{"compound": "Cs2TiGe3O9", "space_group": "P63/m, #176", "system": "-1.5% (0001) biaxial strain", "method": "GGA-PBE", "cell length a [Å]": 7.208, "c lattice constant [Å]": 10.63, "D_calc [g/cc]": 4.688, "average nearest-neighbor distance [Å]": 1.947, "shortest O nearest-neighbour distance [Å]": 1.743, "maximum distance from O to its first-shell neighbors [Å]": 1.817, "lab value": "unstrained Cs2TiGe3O9 (P63/m): a = 7.191, c = 10.36 Å (diffraction)"}
{"compound": "WMo3O12", "system": "two-dimensional crystal, +2% in-plane biaxial strain", "method": "GLLB-SC", "theoretical VBM–CBM gap [eV]": 3.46}